HSE06@PBE gives rock-salt NaCl in #225 a calculated smallest direct gap of 6.494 eV. Experimentally, NaCl (Fm-3m) has a band gap of 8.5 eV (NaCl type).

DFT (r2SCAN) predicts that anti-CdCl2-type dicesium oxide has a calculated smallest direct gap of 1.878 eV. Experiment gives Cs2O (R-3m) a smallest direct gap of 2.2 eV (powder, 4.2 K, optical absorption).

hybrid DFT (HSE06) predicts that a (11-20) film of In2PSb (about 9 Å thick ({110} on the underlying cubic axes), with As for the outermost Sb) has a calculated smallest direct gap of 1.534 eV.

HSE06@PBE predicts that the (010) orthorhombic In2AlPAs2 surface in #44 (6.2 Å film) has a calculated smallest direct gap of 1.598 eV.

DFT (LDA) gives the (001) surface of rutile TiO2 in P42/mnm (5.8 Å film) a calculated smallest direct gap of 2.775 eV. In experiments on bulk TiO2 (rutile, P42/mnm), the smallest direct gap is 3.2 eV.

DFT (LDA) gives rhombohedral ScGeBiTe4 in #160 a calculated smallest direct gap of 0.693 eV.

MS2 gives the (110) surface of rock-salt CaSe in Fm-3m (6.2 Å film) a calculated smallest direct gap of 1.543 eV. In the lab, bulk CaSe (NaCl structure, Fm-3m) shows a smallest direct gap of 4.9 eV (2 K, at X).

DFT-PBE predicts that the (110) zinc-blende indium monoantimonide surface (7.0 Å film) has a calculated smallest direct gap of 0.775 eV. Experiment gives bulk InSb (zincblende, F-43m) a band gap of 0.18 eV (298 K).

PBE0@PBE gives the (010) monoclinic HgP4 surface in #14 (7.8 Å film) a calculated smallest direct gap of 1.833 eV.

HSE06@PBE predicts that the (10-10) surface of wurtzite SiGe in P63mc (16.9 Å film, hydrogen-capped) has a calculated smallest direct gap of 1.259 eV.

HSE06@PBE gives the (100) monoclinic Zn6SeTe5 surface in #5 (19.1 Å film) a calculated smallest direct gap of 2.317 eV.

r2SCAN+rVV10 gives a 2D sheet of rhombohedral B2O3 (diboron trioxide) in #167 (1 layer) a calculated smallest direct gap of 6.890 eV.

PBE+D3(BJ) gives the (010) orthorhombic ordered Mg0.8Cd0.2O surface in #71 (8.7 Å film) a calculated smallest direct gap of 2.238 eV.

PBE+D3(BJ) gives orthorhombic SnSSe in #31 a calculated smallest direct gap of 0.655 eV.

DFT-PBEsol gives the (001) orthorhombic ordered Mg0.8Zn0.2O surface in #71 (7.5 Å film) a calculated smallest direct gap of 1.542 eV.

WC predicts that ZrPtGe in F-43m has a calculated smallest direct gap of 1.885 eV.